Calculated properties

## Sr2Zn3Al (space group P-6m2, No. 187), +1% biaxial strain parallel to (11-20)
PBEsol results
volume per atom: 25.0 Å³ per atom

## HgMg4S5 (space group I-4, No. 82)
optB88-vdW results
volume per atom: 23.7 Å³ per atom

## AgCu (space group P4/mmm)
PET-OMAD-S (machine-learned potential) results
volume per atom: 14.0 Å³ per atom

## Ta5Ga6 (space group Cmmm), at 20 GPa
PBEsol results
volume per atom: 14.6 Å³ per atom

## chalcopyrite ZnGeP2, uniaxial [110] strain of +3%
PBEsol results
volume per atom: 20.1 Å³ per atom
experimental value: unstrained ZnGeP2 (I-42d): volume = 20.05 Å³/atom (diffraction)

## InAl3P4 (space group Amm2, No. 38)
HSE06 results
volume per atom: 21.7 Å³ per atom

## Zr2Ta2NbCo (space group C2/m, No. 12), uniaxial [001] strain of -1%
PET-OMAD-S (machine-learned potential) results
volume per atom: 18.1 Å³ per atom

## Rh2Co (space group C2/m, No. 12), uniaxial [010] strain of -1.5%
PBEsol results
volume per atom: 12.6 Å³ per atom